Computed values

SrRuO3 (monostrontium ruthenate) (P63/mmc, No. 194) / SevenNet-l3i5 (machine-learned potential) / volume 13.1 Å³ per atom; vs observed: SrRuO3 (Pnma): volume 12.08 Å³/atom (diffraction)
Cs3RbTe2Cl8Br4 (P-4m2, No. 115) / r²SCAN / volume 34.0 Å³ per atom
Hg2Mg3SSe4 (Cm, No. 8) / GGA-PBEsol / volume 26.5 Å³ per atom
Li2Ga2SeTe3 (C2, No. 5) / MACE-MPA-0+D3(BJ) (machine-learned potential) / volume 27.1 Å³ per atom
In2AsSb (P-4m2) / r²SCAN / volume 31.8 Å³ per atom
SnGeIn4Te8 (P2/m, No. 10) / r2SCAN+rVV10 / volume 30.9 Å³ per atom
Zn6S5Se (P31m, No. 157) / HSE06 / volume 20.5 Å³ per atom
YAgAl (P-62m, No. 189) / PET-MAD-S 1.6 (machine-learned potential) / volume 21.4 Å³ per atom
TaSnPt2Se8 (Pm, No. 6) / r2SCAN+D3(BJ) / volume 23.4 Å³ per atom
Ta3Ti3In2 (I4mm, No. 107) / GGA-PBEsol / volume 17.9 Å³ per atom
Rh4Cu5 (I4/mmm) / GGA-PBEsol / volume 12.5 Å³ per atom
MgZn3Se2TeS (Cm) / HSE06 / volume 24.5 Å³ per atom
PdFe4Ni2 (P-1, No. 2) / MACE-MPA-0 (machine-learned potential) / volume 12.3 Å³ per atom
Ag2HgSiSe2Te2 (Aem2, No. 39) / MACE-MPA-0+D3(BJ) (machine-learned potential) / volume 28.3 Å³ per atom
orthorhombic TiNiSi / PET-OMat-S (machine-learned potential) / volume 13.2 Å³ per atom; vs observed: volume 13.19 Å³/atom (diffraction)
MgMoN2 (P63/mmc) / GGA-PBEsol / volume 9.6 Å³ per atom; vs observed: volume 9.68 Å³/atom (298 K, diffraction)
Zr3TiCu2Au6 (I4mm) / GGA-PBEsol / volume 17.1 Å³ per atom
HgIn4As4Se (R3m, No. 160) / PET-OMAD-S (machine-learned potential) / volume 28.4 Å³ per atom
Heusler MgNi2In / PET-MAD-S 1.6 (machine-learned potential) / volume 14.3 Å³ per atom
Ba3Al2Sn2 (Immm, No. 71) / GGA-PBEsol / volume 34.5 Å³ per atom; vs observed: volume 35.41 Å³/atom (diffraction)
In2CS (P-4m2, No. 115) / PET-OMAD-S+D3(BJ) (machine-learned potential) / volume 20.0 Å³ per atom
ZrSiS4 (P2/m, No. 10) / r2SCAN+rVV10 / volume 20.7 Å³ per atom
ZrTiCu (P4/nmm, No. 129) / r²SCAN / volume 17.3 Å³ per atom
Sc4AsS3 (Cmmm, No. 65) / PET-OMAD-S (machine-learned potential) / volume 17.7 Å³ per atom
CdSnO3 (cadmium metastannate) (R-3c, No. 167) / PBEsol+U / volume 12.4 Å³ per atom
SrCaGeS4 (Fdd2, No. 43) / GGA-PBEsol / volume 25.7 Å³ per atom
CsRbCdNiF6 (F-43m, No. 216) / r²SCAN (remark: not the ground state) / volume 15.6 Å³ per atom
Mg2Si (dimagnesium silicide) (Fm-3m, No. 225) / OFR2 / volume 20.9 Å³ per atom; vs observed: volume 21.34 Å³/atom (diffraction)
InGa5Te3Se3 (Cm, No. 8) / MACE-MPA-0+D3(BJ) (machine-learned potential) / volume 27.7 Å³ per atom
VNiGe (P21/m, No. 11) / r2SCAN+rVV10 / volume 12.4 Å³ per atom
ordered Al0.5Ga0.5Se (Cm, No. 8) / HSE06+D3(BJ) / volume 23.8 Å³ per atom
Ca3PBr2Cl (P4/mmm, No. 123) / LDA / volume 26.0 Å³ per atom